Calculated properties

Task: estimate the GGA-PBE result for Rh2O3 [R-3c] (+3% biaxial strain in the (0001) plane, other dimensions held) (remark: without LO-TO splitting).
Answer: top zone-centre optical mode 529 cm⁻¹

Task: estimate the PET-MAD-S 1.6 (machine-learned potential) result for CdZnTe<sub>2</sub> [P3m1, #156] (remark: without LO-TO splitting).
Answer: top zone-centre optical mode 175 cm⁻¹

Q: What does GGA-PBEsol give for SnGeO<sub>4</sub> [P2<sub>1</sub>/c, #14] (remark: without LO-TO splitting)?
A: The top zone-centre optical mode is 699 cm⁻¹.

Q: What does MEAM (force field) give for osbornite (TiN) ([111] axis strained uniaxially by -0.75%) (remark: without LO-TO splitting)?
A: The top zone-centre optical mode is 548 cm⁻¹.

Task: estimate the GFN1-xTB (tight binding) result for SnSiGe<sub>2</sub> [P3m1, #156] ([11-20] axis strained uniaxially by +2.4%) (remark: without LO-TO splitting).
Answer: top zone-centre optical mode 375 cm⁻¹

Q: What does r²SCAN+rVV10 give for 3R-MoTe<sub>2</sub> [R3m, #160] (remark: without LO-TO splitting)?
A: The top zone-centre optical mode is 289 cm⁻¹.
In the lab, MoTe2 (P63/mmc) shows a highest zone-centre phonon of 290 cm⁻¹ (micro-Raman).

Q: What does LDA give for Ba<sub>2</sub>HfPbO<sub>6</sub> [P4/mmm, #123] (remark: without LO-TO splitting)?
A: The top zone-centre optical mode is 733 cm⁻¹.

Q: What does GGA-PBE give for fluorite-type CoSi<sub>2</sub> [Fm-3m, #225] ([111] axis strained uniaxially by -1%) (remark: without LO-TO splitting)?
A: The top zone-centre optical mode is 340 cm⁻¹.

Task: estimate the LDA result for α-GeTe [R3m, #160] (-0.8% (11-20) biaxial strain) (remark: without LO-TO splitting).
Answer: top zone-centre optical mode 136 cm⁻¹
Experiment gives unstrained GeTe (rhombohedral, R3m) a highest zone-centre phonon of 122 cm⁻¹ (A1 mode, Raman).

Q: What does PET-OMAD-S (machine-learned potential) give for CuO [P4<sub>2</sub>/mmc, #131] (remark: without LO-TO splitting)?
A: The top zone-centre optical mode is 529 cm⁻¹.
When CuO (monoclinic (tenorite), C2/c) is measured, the highest zone-centre phonon is 625 cm⁻¹ (powder, 300 K, Raman spectroscopy).

Q: What does GGA-PBEsol give for InGa3N4 [P63mc] (remark: without LO-TO splitting)?
A: The top zone-centre optical mode is 661 cm⁻¹.

Task: estimate the MACE-MPA-0+D3(BJ) (machine-learned potential) result for AlN [F-43m] (remark: without LO-TO splitting).
Answer: top zone-centre optical mode 636 cm⁻¹
In the lab, AlN (F-43m) shows a highest zone-centre phonon of 646 cm⁻¹ (film, infrared spectroscopic ellipsometry).

Q: What does GGA-PBEsol give for W3CP2 [R32] (remark: without LO-TO splitting)?
A: The top zone-centre optical mode is 495 cm⁻¹.

Q: What does GGA-PBE give for rock salt HfN [Fm-3m, #225] (remark: without LO-TO splitting)?
A: The top zone-centre optical mode is 487 cm⁻¹.

Task: estimate the MACE-MPA-0 (machine-learned potential) result for GeNbCSn [Pmm2, #25] (remark: doubtful: it relaxed to a cell whose proportions differ from the given one's by over 8%; without LO-TO splitting).
Answer: top zone-centre optical mode 437 cm⁻¹

Task: estimate the TPSS result for a 2D sheet of PbI<sub>2</sub> (under an in-plane biaxial strain of +2%) (remark: without LO-TO splitting).
Answer: top zone-centre optical mode 112 cm⁻¹

Q: What does PET-MAD-S 1.6 (machine-learned potential) give for Al2NP [R3m] (+2% uniaxial strain along [1-100]) (remark: without LO-TO splitting)?
A: The top zone-centre optical mode is 674 cm⁻¹.

Q: What does PET-OMat-S (machine-learned potential) give for ZrHfInC [P-6m2] (remark: without LO-TO splitting)?
A: The top zone-centre optical mode is 578 cm⁻¹.

Task: estimate the PET-OMat-S+D3(BJ) (machine-learned potential) result for WMoSe<sub>3</sub>Te [P3m1, #156] ([1-100] axis strained uniaxially by -2.25%) (remark: without LO-TO splitting).
Answer: top zone-centre optical mode 344 cm⁻¹

Q: What does MACE-MPA-0 (machine-learned potential) give for Mg<sub>3</sub>Hf<sub>2</sub>O<sub>7</sub> [Cmc2<sub>1</sub>, #36] (remark: without LO-TO splitting)?
A: The top zone-centre optical mode is 724 cm⁻¹.

Task: estimate the GGA-PBEsol result for LiScS<sub>2</sub> [R-3m, #166] (remark: without LO-TO splitting).
Answer: top zone-centre optical mode 365 cm⁻¹

Task: estimate the GGA-PBE result for B<sub>2</sub>AsSb [P-4m2, #115] (remark: without LO-TO splitting).
Answer: top zone-centre optical mode 659 cm⁻¹

Q: What does GGA-PBEsol give for SrO2 [I4/mmm] (on the lattice of BaO2) (remark: without LO-TO splitting)?
A: The top zone-centre optical mode is 905 cm⁻¹.
In experiments on unstrained SrO2 (I4/mmm), the highest zone-centre phonon is 865 cm⁻¹ (powder, Raman).

Q: What does MACE-MPA-0 (machine-learned potential) give for WNbO<sub>4</sub> [Cmmm, #65] (remark: doubtful: it relaxed to a cell whose proportions differ from the given one's by over 8%; without LO-TO splitting)?
A: The top zone-centre optical mode is 398 cm⁻¹.

Task: estimate the PBE+D3 result for LiC [Immm, #71] (remark: without LO-TO splitting).
Answer: top zone-centre optical mode 1888 cm⁻¹
Measurements on LiC (Immm) find a highest zone-centre phonon of 1872 cm⁻¹ (powder, Raman at room temperature).

Task: estimate the GGA-PBEsol result for Al<sub>3</sub>In [I4/mmm, #139] ((001) plane strained biaxially by +2%, remaining dimensions unchanged) (remark: without LO-TO splitting).
Answer: top zone-centre optical mode 237 cm⁻¹

Task: estimate the MACE-MPA-0 (machine-learned potential) result for CdSnO<sub>3</sub> [Cm, #8] (remark: without LO-TO splitting).
Answer: top zone-centre optical mode 614 cm⁻¹

Task: estimate the Stillinger-Weber (force field) result for CdHgSSe [R3m] (at 1 GPa) (remark: without LO-TO splitting).
Answer: top zone-centre optical mode 362 cm⁻¹

Q: What does MACE-MPA-0 (machine-learned potential) give for ZnSnSi2O7 [C2] (remark: without LO-TO splitting)?
A: The top zone-centre optical mode is 1094 cm⁻¹.

Task: estimate the MACE-MPA-0 (machine-learned potential) result for Nb2AsP [Imm2] (+1% uniaxial strain along [100]) (remark: without LO-TO splitting).
Answer: top zone-centre optical mode 285 cm⁻¹

Q: What does PET-MAD-S 1.6 (machine-learned potential) give for TlAuAs2 [P4/mmm] (remark: without LO-TO splitting)?
A: The top zone-centre optical mode is 236 cm⁻¹.

Task: estimate the PBE+D3(BJ) result for As<sub>3</sub>Sb [Pm, #6] (remark: without LO-TO splitting).
Answer: top zone-centre optical mode 217 cm⁻¹